* GdScS₃ (gadolinium scandium sulfide) in Pnma, No. 62: Meep, on r2SCAN with the gap of HSE06 193 nm extinction ratio as a wire-grid polarizer 31.7 dB, WGP transmittance at 193 nm 26 %
* CsMoF₄ (cesium molybdenum fluoride) in P2₁/c, No. 14: r2SCAN ΔH_f -2.79 eV/atom
* HfNb₅InSb (hafnium niobium indium antimonide) in Pmm2, No. 25: r2SCAN mass per unit volume 9.59 g/cm³, cohesion energy 5.62 eV/atom, D(E_F) 1.314 per eV per atom
* RhTa₅O₁₀F₈ in P1̄, No. 2: r2SCAN+rVV10 mass per unit volume 6.76 g/cm³, formation energy ΔE_cp relative to the most competing phases 93 meV/atom, cohesion energy 6.42 eV/atom
* NaCa₃Zr₄N₈ (sodium calcium zirconium nitride) in R3̄m, No. 166: r2SCAN ΔH_f -1.56 eV/atom
* ZrSn₃O₈ (zirconium tin oxide) in Immm, No. 71: r2SCAN mass per unit volume 6.46 g/cm³, formation energy ΔE_cp relative to the most competing phases 37 meV/atom, cohesion energy 5.48 eV/atom
* ordered Ba₀.₅Sr₀.₅AgO₂ in P4/mmm, No. 123: r2SCAN, for the best-conducting or the mean polarisation photon energy at which the imaginary part of the interband dielectric function reaches 1 (highest-conductivity polarization or polarization average) 1.80 eV, ħω_p of the lowest plasmon (most conductive polarisation or polarisation average) 2.38 eV
* SiP in P6₃/mmc, No. 194: r2SCAN+rVV10 volume per atom 20.6 Å³ per atom [experiment: SiP (Cmc21): volume 20.64 Å³/atom (293 K, diffraction)]
* ordered MgBe₄Se₄.₂₅S₀.₇₅ in P4̄m2, No. 115, (100) face: r2SCAN+rVV10 surface energy γ 0.70 J/m2
* Ga₆Sn₂GeSe₉ in P31m, No. 157: r2SCAN+rVV10 bulk modulus 26 GPa
* RbTlGa₂Te₃ (rubidium thallium gallium telluride) in P2/m, No. 10, (131) face: r2SCAN+rVV10 ionization potential (IP) 4.41 eV
* Rb₄Au₃Br (rubidium gold bromide) in Cmcm, No. 63: G0W0 with the Wannier-Mott model (from r2SCAN) lowest G₀W₀-BSE excitation energy at Q = 0 1.13 eV
* Ba₂OS in R3̄m, No. 166: Meep, on r2SCAN+rVV10 with the gap of HSE06 193 nm extinction ratio as a wire-grid polarizer 25.9 dB, WGP transmittance at 193 nm 29 %
* LaSm₃O₄Te₂ in P4mm, No. 99: HSE06 (remark: 4f levels left out) calculated E_gap 2.06 eV
* CsBa₂Pd₂Si₁₅ (cesium barium palladium silicide) in I4₁md, No. 109, no spin: r2SCAN mass per unit volume 4.03 g/cm³, cohesion energy 4.36 eV/atom, D(E_F) 0.186 per eV per atom
* Ho₆ReO₁₂ (holmium rhenium oxide) in P2₁/c, No. 14: r2SCAN volume per atom 13.3 Å³ per atom
* BaInO in Pmmm: r2SCAN mass per unit volume 6.35 g/cm³, formation energy ΔE_cp relative to the most competing phases 68 meV/atom, cohesion energy 4.22 eV/atom, D(E_F) 0.15 per eV per atom
* Y₂WO₆ (yttrium tungsten oxide) in P2₁2₁2₁, No. 19: r2SCAN, at 300 K with vibrations phonon-corrected volume V at 300 K from the r2SCAN meta-GGA 13.12 Å³ per atom [experiment: volume 12.98 Å³/atom (diffraction)]
* LaOsGe₃ (lanthanum osmium germanide) in I4mm, No. 107: r2SCAN r2SCAN logarithmically averaged phonon energy ħω_log 14.4 meV, clean-limit London penetration depth (r2SCAN) 62 nm, coherence length ξ of the defect-free superconductor calculated with the r2SCAN functional 2267 nm, λ⟨ω²⟩ 111 meV²
* CuTa₃O₈ (copper tantalum oxide) in Ibam, No. 72: r2SCAN magnetic moment 0.00 μ_B/atom
* Na₂CaTa₂Nb₂O₈ in Amm2, No. 38: r2SCAN ΔH_f -2.65 eV/atom
* CsGe7P15 in R3m: r2SCAN+rVV10 bulk modulus 48 GPa
* ZrOSe in P213: r2SCAN magnetic moment 0.00 μ_B/atom
* Ti₄NbCN₄ in P6₃/mmc, No. 194: r2SCAN ΔH_f -1.64 eV/atom